Formula  Space group  System  experiment  Functional  Remark  Result
ScInN2  R-3m  -  -  revPBE  -  hole effective mass m$_h$* harmonically averaged over directions 0.424 m0
trigonal Mg3SSeTe  No. 156  -  -  LDA  -  hole effective mass m$_h$* harmonically averaged over directions 0.450 m0
Pb2HfTiO6  P4/mmm  -  -  PBE  doubtful  hole effective mass m$_h$* harmonically averaged over directions 0.459 m0
CdSn2O3  C2/m  -1.2% uniaxial strain along [010]  -  PBEsol  -  hole effective mass m$_h$* harmonically averaged over directions 1.677 m0
4H-BaMnO3  P63/mmc  +3% biaxial strain in the (11-20) plane, other dimensions held  BaMnO3 (P63cm): ordered moment = 1.31 μB (for Mn, at 1.7 K, by neutron diffraction, on a powder)  PBEsol  not the ground state  hole effective mass m$_h$* harmonically averaged over directions 2.063 m0; maximum local spin moment 2.437 μ_B; average in-plane normal stress (+ tensile, − compressive) 8.663 GPa
rhombohedral In$_2$GaAlS$_6$  R3, rhombohedral  -  -  PBE  -  hole effective mass m$_h$* harmonically averaged over directions 0.695 m0
monoclinic LiCuAg$_6$O$_4$  C2, monoclinic  -  -  LDA+U  doubtful: the cell's symmetry or starting geometry may have kept it from a lower structure  hole effective mass m$_h$* harmonically averaged over directions 1.937 m0
rhombohedral InAl$_4$N$_5$  R-3m, rhombohedral  -  -  LDA (VWN)  -  hole effective mass m$_h$* harmonically averaged over directions 0.656 m0
trigonal MgCd$_2$ZnTe$_4$  P3m1, trigonal  -  -  rSCAN  -  hole effective mass m$_h$* harmonically averaged over directions 0.301 m0
sinoite (disilicon dinitride oxide)  -  (100) in-plane biaxial strain of +2%  -  r2SCAN  -  hole effective mass m$_h$* harmonically averaged over directions 2.345 m0
orthorhombic Ge$_2$HfTiO$_6$  Amm2, orthorhombic  -  -  PBEsol  -  hole effective mass m$_h$* harmonically averaged over directions 0.731 m0
tetragonal NaCuO  I4/mmm, tetragonal  (100) in-plane biaxial strain of -3%  -  PBEsol+U  doubtful  hole effective mass m$_h$* harmonically averaged over directions 3.374 m0
rhombohedral Pb$_2$SnCd$_2$Se$_5$  R3m, rhombohedral  -  -  PBEsol  doubtful: the gap is so narrow that the bands may be inverted  hole effective mass m$_h$* harmonically averaged over directions 0.343 m0
monoclinic LiAgP$_2$S$_6$  C2, monoclinic  (010) in-plane biaxial strain of -1%  -  PBE  doubtful  hole effective mass m$_h$* harmonically averaged over directions 0.989 m0
tetragonal ZnSnO$_2$  P4mm, tetragonal  -  -  r2SCAN+rVV10  doubtful  hole effective mass m$_h$* harmonically averaged over directions 1.092 m0
tetragonal Sr$_3$Hf$_2$ZrO$_9$  P4/mmm, tetragonal  -  -  SCAN  doubtful  hole effective mass m$_h$* harmonically averaged over directions 1.263 m0